{"compound": "tetragonal HfPd8", "space_group": "I4/mmm, #139", "system": "+3% uniaxial strain along [001]", "method": "HSE06", "theoretical E_g [eV]": 0.00}
{"compound": "tetragonal Ba2Pt2Pd2Sb3", "space_group": "I-4m2, #119", "method": "vdW-DF2", "theoretical E_g [eV]": 0.00}
{"compound": "cubic LiYCu4", "space_group": "F-43m, #216", "method": "r²SCAN", "V/N [Å3/atom]": 14.9}
{"compound": "rhombohedral Pb6HgSTe6", "space_group": "R3m, #160", "method": "r²SCAN", "crystallographic density D_x [g/cm³]": 8.145, "average nearest-neighbor distance [Å]": 3.171, "cell length a [Å]": 4.527, "length of lattice vector c [Å]": 77.23, "mean bond length between the Hg site and its 6 nearest neighbours [Å]": 3.105}
{"compound": "trigonal Pu2O2Te", "space_group": "P-3m1, #164", "method": "PBEsol", "heat of formation [eV atom⁻¹]": -2.62}
{"compound": "monoclinic IrSbSe", "space_group": "P21/c, #14", "method": "PET-MAD-S 1.6 (machine-learned potential)", "bulk modulus B_0 [GPa]": 127}
{"compound": "monoclinic La2Pd5PtSi", "space_group": "Cm, #8", "method": "PBEsol", "heat of formation [eV atom⁻¹]": -0.91}
{"compound": "tetragonal YScRh2Te2", "space_group": "P-4m2, #115", "method": "PET-OMat-S (machine-learned potential)", "elastic stiffness coefficient c44 [GPa]": 53.84, "ν (Hill average)": 0.269, "longitudinal wave velocity of the polycrystalline aggregate [km s⁻¹]": 4.731, "transverse acoustic velocity v_T in polycrystalline form [km s⁻¹]": 2.658, "Debye temperature (elastic) [K]": 314.2}
{"compound": "1T-TiSe2", "space_group": "P-3m1, #164", "method": "r²SCAN+D3(BJ)", "V/N [Å3/atom]": 21.8, "lab value": "volume = 21.80 Å³/atom (diffraction)"}
{"compound": "tetragonal V2CoAuNi8", "space_group": "P-4m2, #115", "method": "MACE-MPA-0 (machine-learned potential)", "G_H [GPa]": 95.43, "polycrystalline Young's modulus (Hill) [GPa]": 248.9, "elastic stiffness coefficient c11 [GPa]": 347.9, "elastic stiffness coefficient c12 [GPa]": 130.1, "elastic stiffness coefficient c13 [GPa]": 157.3, "elastic stiffness coefficient c33 [GPa]": 318.8}
{"compound": "Ti3AlN", "space_group": "Pm-3m", "system": "+3% biaxial strain in the (111) plane, other dimensions held", "method": "SCAN+rVV10", "E_strain [meV per atom]": 32.50, "avg. in-plane stress (+ = tension) [GPa]": 10.24}
{"compound": "RbKHgTe", "space_group": "F-43m", "method": "PET-MAD-S 1.6 (machine-learned potential)", "V/N [Å3/atom]": 37.8}
{"compound": "orthorhombic V2Pt3", "space_group": "Immm, #71", "system": "+3% biaxial strain in the (100) plane", "method": "r²SCAN", "cell length a [Å]": 2.672, "unit cell dimension b [Å]": 3.941, "length of lattice vector c [Å]": 14.24, "crystallographic density D_x [g/cm³]": 15.22, "average nearest-neighbor distance [Å]": 2.672, "d_min(Pt–first shell) [Å]": 2.672}
{"compound": "cubic Mn4Rh4CuIr3Si4", "space_group": "P-43m, #215", "method": "r²SCAN", "V/N [Å3/atom]": 13.2}
{"compound": "triclinic Ga2Sn4BiAs", "space_group": "P1, #1", "method": "PET-OMat-S (machine-learned potential)", "V/N [Å3/atom]": 32.8}
{"compound": "trigonal Ga5Al3Se5S3", "space_group": "P3m1, #156", "system": "at 4.5 GPa", "method": "r²SCAN+D3(BJ)", "theoretical direct band gap [eV]": 1.986}
{"compound": "rhombohedral TiSn2Te6", "space_group": "R-3, #148", "method": "HSE06+D3(BJ)", "remark": "doubtful: it includes the strain energy of another functional's geometry", "heat of formation [eV atom⁻¹]": -0.30}
{"compound": "cubic VCu", "space_group": "Pm-3m, #221", "system": "on the lattice of VRu", "method": "PBEsol", "N(E) within ~0.2 eV of E_F [states/eV per atom]": 1.136, "Fermi-surface average of v_F [10⁵ m/s]": 2.024, "elastic stiffness coefficient c11 [GPa]": 136.5, "elastic stiffness coefficient c12 [GPa]": 153.3, "elastic stiffness coefficient c44 [GPa]": 77.94}
{"compound": "Ga3Al2P2Sb3", "space_group": "I-4m2", "system": "+4.5% shear strain between [110] and [001]", "method": "SevenNet-0 (machine-learned potential)", "E_strain [meV per atom]": 3.474, "τ_shear [GPa]": 0.987}
{"compound": "CoAuCuBi3", "space_group": "P-3m1", "system": "-1.6% biaxial strain in the (11-20) plane", "method": "r²SCAN", "ε_zz (z normal to the (11-20) plane) [%]": 1.869}
{"compound": "tetragonal Sc6CuAuAl4", "space_group": "I4/mmm, #139", "method": "HSE06", "heat of formation [eV atom⁻¹]": -0.53}
{"compound": "orthorhombic TaTiCo3Al3", "space_group": "Pmm2, #25", "method": "rVV10", "remark": "doubtful: the cells may be in different spin or electronic states, so their differences needn't come from the stated change", "V/N [Å3/atom]": 13.9}
{"compound": "tetragonal Hf2CN", "space_group": "P4/nmm, #129", "method": "revTPSS", "theoretical E_g [eV]": 0.00}
{"compound": "orthorhombic SiSe2", "space_group": "C2221, #20", "method": "rVV10", "cell length a [Å]": 5.549, "unit cell dimension b [Å]": 11.54, "length of lattice vector c [Å]": 10.75, "crystallographic density D_x [g/cm³]": 3.591, "average nearest-neighbor distance [Å]": 2.320, "shortest interatomic distance involving Si [Å]": 2.308, "lab value": "SiSe2 (phase not stated): density = 3.665 g/cm³"}